DFT results

PET-MAD-S 1.6 (machine-learned potential) run on BePb4SSe4 in I4mm (remark: without LO-TO splitting) finished: top optical phonon = 615 cm-1
PET-MAD-S 1.6 (machine-learned potential) run on Ru2B3 in P63/mmc, -1% biaxial strain in the (0001) plane (remark: without LO-TO splitting) finished: top optical phonon = 726 cm-1
MACE-MPA-0 (machine-learned potential) run on Ba4HfSnNb2O12 in P4/mmm (remark: without LO-TO splitting) finished: top optical phonon = 677 cm-1
MACE-MPA-0 (machine-learned potential) run on Li2CdSiSe4 in I-4 (remark: without LO-TO splitting) finished: top optical phonon = 370 cm-1
PET-OMat-S (machine-learned potential) run on TiCuAl2 in R3m (remark: without LO-TO splitting) finished: top optical phonon = 334 cm-1
PBE run on SnGeO4 in Cmmm, applied [010]–[001] shear of +2.25% (remark: without LO-TO splitting) finished: top optical phonon = 744 cm-1
PBE+D3(BJ) run on Bi2Te3 in R-3m, (0001) biaxial strain, ε_∥ = +2.4%, ε_⊥ = 0 (remark: without LO-TO splitting) finished: top optical phonon = 133 cm-1; vs expt.: unstrained Bi2Te3 (R-3m): highest zone-centre phonon 132.1 cm⁻¹ (Raman)
PBE run on Al2PAs in P-4m2 (remark: without LO-TO splitting) finished: top optical phonon = 404 cm-1
PET-OMat-S (machine-learned potential) run on BAlAsSb in Pmm2 (remark: without LO-TO splitting) finished: top optical phonon = 539 cm-1
PBEsol run on LiMgPtSn in F-43m (remark: without LO-TO splitting) finished: top optical phonon = 346 cm-1
revPBE+D3(BJ)-ATM run on ScInN2 in P3m1, -2% isotropic strain within the (0001) plane (remark: without LO-TO splitting) finished: top optical phonon = 585 cm-1
PET-OMat-S+D3(BJ) (machine-learned potential) run on Cu4SiCS6 in C2 (remark: without LO-TO splitting) finished: top optical phonon = 883 cm-1